Simulation summary

Crystal & Symmetry & Case & Functional & Remark & Result & experiment \\
\hline
orthorhombic rubidium tin tribromide & Pnma & - & r2SCAN+rVV10 & - & density-of-states mass of the electrons 0.46 mₑ; electron mass in the lightest direction 0.22 mₑ; electron mass in the heaviest direction 1.54 mₑ; electrons' distance to the next band at their edge 0.19 eV; density-of-states mass of the holes 0.18 mₑ; hole mass in the lightest direction 0.17 mₑ & - \\
tetragonal CsClF & I4/mmm & - & HSE06, of the electrons alone, at long wavelengths & - & refractive index 1.554; birefringence 0.301 & - \\
tetragonal NH$_4$(Cl$_2$)$_2$Cl & I$\bar{4}$2m & - & optB86b-vdW & - & volume 19.2 Å³ per atom & - \\
monoclinic lithium calcium orthosilicate & Cm & - & DFT (PBEsol) & - & volume 10.5 Å³ per atom & Li2CaSiO4 (I-42m): volume 10.33 Å³/atom (diffraction) \\
tetragonal Hf$_2$Ta$_5$In & P4/mmm & - & DFT (PBEsol) & - & logarithmic mean energy of the phonons that couple 11.5 meV; London penetration depth without defects 51 nm; coherence length without defects 47 nm; spread of the superconducting gap over the Fermi surface 41 %; product of λ and the phonons' mean square energy 160 meV² & - \\
triclinic magnesium disulfate & P$\bar{1}$ & - & r2SCAN+rVV10 & - & net magnetic moment 0.00 μB per atom & - \\
SrBeSi & P63/mmc & - & r2SCAN+rVV10 & - & formation energy -0.34 eV per atom & - \\
Ti2AuN & P6_3/mmc & - & r2SCAN meta-GGA & - & density 9.48 g/cm³; energy above competing phases 37 meV/atom; states at Fermi level 0.36 per eV per atom & - \\
tetragonal KPdH$_4$ & P4/mmm & - & r2SCAN+rVV10 & - & volume 10.8 Å³ per atom & - \\
tetragonal CsLi$_2$BaCl$_5$ & P4/mmm & - & r2SCAN+rVV10 & - & formation energy -2.47 eV per atom & - \\
Be5As6 & I-4m2 & temperature: 300 & Boltzmann equation in PET-MAD, on a structure that the potential relaxed and DFT didn't & - & share of the lattice thermal conductivity that is tunnelling between modes at 300 K by the Boltzmann equation in a learned potential 1 %; share of the heat-carrying phonons' scattering that is by four-phonon collisions at 300 K by the Boltzmann equation in a learned potential 16 %; free path beyond which half of the heat is carried at 300 K by the Boltzmann equation in a learned potential 47.7 nm & - \\
trigonal barium zinc oxide & P3$_1$21 & - & at 0 K, r2SCAN & - & largest clamped Pockels coefficient r 4.16 pm/V; clamped n³r in the best direction 31.5 pm/V; largest clamped n³r over the permittivity along the field 2.39 pm/V & - \\
triclinic Ge$_2$SiO$_4$(BO$_3$) & P1 & gap: G0W0 & G0W0 from r2SCAN & - & computed least direct gap by G0W0, before the exciton 7.11 eV & - \\
rhombohedral PbHg$_2$SeS$_2$ & R3m & - & HSE06+D3 & - & formation energy -0.34 eV per atom & - \\
tetragonal LaSn & P4/mmm & - & DFT (PBE) & - & density 6.97 g/cm³; energy above competing phases 104 meV/atom; cohesive energy 4.41 eV/atom; states at Fermi level 1.04 per eV per atom & - \\
orthorhombic RbSb$_3$O$_4$Cl$_2$ & Amm2 & - & r2SCAN, static, by perturbation theory & - & powder's static d 7.75 pm/V; static d for like polarisations in the best direction 9.73 pm/V & - \\
CdCN2 & R-3m & - & HSE06 hybrid DFT & - & computed band gap 3.65 eV & - \\
trigonal Ba$_2$CaI$_3$Cl$_3$ & P31m & - & r2SCAN+rVV10 & without LO-TO splitting & highest zone-center phonon frequency 226 cm⁻¹ & - \\
hexagonal tungsten monocarbide & P$\bar{6}$m2 & - & r2SCAN meta-GGA & - & computed band gap 0.00 eV & band gap 0 eV (a metal, no gap) \\
hexagonal HfBeC & P$\bar{6}$m2 & - & r2SCAN meta-GGA & - & formation energy -0.65 eV per atom & - \\
Chevrel-phase YMo$_6$S$_8$ & - & - & r2SCAN meta-GGA & - & share of sunlight that a flat surface absorbs 60 %; plasmonic quality −ε1/ε2 at 633 nm 0.00; reflectance at 633 nm 46 %; transmittance of daylight through a film 10 nm thick 25 %; contrast of the reflectance between polarisations at 633 nm 5 points; ratio of the second-greatest to the greatest of the three principal plasma energies 0.47 & - \\
tetragonal ZnInGa$_3$ & I4mm & - & DFT (PBEsol) & - & logarithmic mean energy of the phonons that couple 6.6 meV; London penetration depth without defects 34 nm; coherence length without defects 210 nm; spread of the superconducting gap over the Fermi surface 26 %; product of λ and the phonons' mean square energy 101 meV² & - \\
trigonal LiCrSn$_2$Se$_6$ & P$\bar{3}$1m & - & r2SCAN+rVV10 & - & formation energy -0.70 eV per atom & - \\
cubic Pd$_2$InTe & Fm$\bar{3}$m & - & r2SCAN+rVV10, for the best-conducting or the mean polarisation & - & energy of the lowest plasmon for the best-conducting or the mean polarisation 10.68 eV & - \\
cubic NbMo$_3$Re$_4$ & Im$\bar{3}$m & - & r2SCAN meta-GGA & - & net magnetic moment 0.00 μB per atom & - \\
Te2Se & C2 & - & optB86b-vdW & - & formation energy -0.03 eV per atom & - \\
Hg4TaCl6 & Ama2 & - & r2SCAN+rVV10 & - & density 6.86 g/cm³; energy above competing phases -17 meV/atom; cohesive energy 2.80 eV/atom; states at Fermi level 0.07 per eV per atom & - \\
orthorhombic KAgO & Cmme & - & r2SCAN meta-GGA & - & density 4.52 g/cm³; energy above competing phases 63 meV/atom; cohesive energy 3.01 eV/atom & KAgO (tetragonal, I-4): density 4.04 g/cm³ (X-ray density) \\
tetragonal Cs$_2$Al[B(OH)$_4$](OH)$_4$ & P$\bar{4}$ & - & HSE06 hybrid DFT & - & computed least direct gap 6.72 eV & - \\
rhombohedral Rb$_4$CdBr$_6$ & R$\bar{3}$c & - & r2SCAN+rVV10 & - & volume 35.5 Å³ per atom & volume 36.26 Å³/atom (diffraction) \\
cubic lithium rhenate(VII) & Fd$\bar{3}$m & - & r2SCAN meta-GGA & - & volume 13.6 Å³ per atom & LiReO4 (P-1): volume 14.47 Å³/atom (diffraction) \\
Na3H3Se2S & P21/m & - & r2SCAN+rVV10 & - & net magnetic moment 0.00 μB per atom & - \\